{"compound": "I6 Na1 Ta1", "space_group": "No. 12", "method": "r2SCANh", "computed electronic band gap [eV]": 1.8}
{"compound": "hafnium dioxide", "space_group": "No. 29", "system": "ε_[001] = -2.25%, uniaxial", "method": "mBJ", "harmonic average of the effective mass of holes over crystal directions [mₑ]": 2.148}
{"compound": "Cu1 In1 Mn2", "space_group": "No. 216", "method": "SevenNet-l3i5 (machine-learned potential)", "average volume per atom [A^3/atom]": 15}
{"compound": "C4H4N8O2", "space_group": "No. 14", "system": "under 6 GPa", "method": "r2SCAN+D3(BJ)", "average volume per atom [A^3/atom]": 8, "experiment": "C4H4N8O2 (P21/c) at ambient pressure: volume = 10.03 Å³/atom (153 K, diffraction)"}